First-principles data

Calculations on HoHg3 (space group P6_3/mmc) with DFT (r2SCAN) yield a shear modulus G of 19 GPa and an E-modulus of 51 GPa.
Calculations on LiGe3AsTe5 (space group Cm) with optB86b-vdW yield a net magnetic moment μ of 0.0 μB per atom.
With DFT (r2SCAN), we obtain for a (101)-oriented T′-La2PdO4 surface an E_vac − EF of 4.2 eV.
With HSE06 with spin-orbit coupling, we obtain for ZnIn2SnSb4 (space group I-42m) a computed energy band gap of 0.1 eV.
Calculations on La5AgSe8 (space group I-4) with r²SCAN+rVV10 yield a computed energy band gap of 1.7 eV.
Calculations on a (312)-oriented Zn5Se4S surface (space group I-4) with r²SCAN+rVV10 yield a surface energy per unit area of 0.6 J/m2.
Calculations on Zr3N4 (space group Pnma) with hybrid DFT (HSE06) yield a volume of 12 Å3/atom. When Zr3N4 (I-43d) is measured, the volume is 10.94 Å³/atom (diffraction).
With DFT (r2SCAN), we obtain for CeHf3O8 (space group P-1) a crystal density of 9.10 g/cc, an energy above the convex hull of competing phases of 62 meV per atom and a cohesive energy of the solid of 7.53 eV atom⁻¹.
Calculations on La2O(CN2)2 (space group C2/c) with DFT (r2SCAN) yield a net magnetic moment μ of 0.0 μB per atom.
With DFT (r2SCAN), we obtain for PrCo4B (space group P6/mmm) a crystal density of 8.31 g/cc, an energy above the convex hull of competing phases of 94 meV per atom and a DOS(EF) of 0.52 per eV per atom.
Calculations on Pd48AlP15 (space group Cm) with DFT (r2SCAN) yield a volume of 15 Å3/atom.
Calculations on YBO3 (space group Cmcm) with DFT (r2SCAN) yield a crystal density of 4.50 g/cc, an energy above the convex hull of competing phases of -80 meV per atom and a cohesive energy of the solid of 7.11 eV atom⁻¹.
With DFT (r2SCAN), we obtain for Y2Zr2N3 (space group R-3m) a formation energy per atom of -1.6 eV atom⁻¹.
Calculations on HgCd2O3 (space group Immm) with DFT (r2SCAN) yield a computed energy band gap of 0.0 eV.
With DFT (r2SCAN), we obtain for a (105)-oriented Fe2Co3 surface (space group I4/mmm) a molecular H2O adsorption energy (DFT, r2SCAN) of -0.51 eV.
With DFT (r2SCAN), we obtain for a (211)-oriented LuAg2Cd surface (space group Fm-3m) an E_vac − EF of 3.7 eV.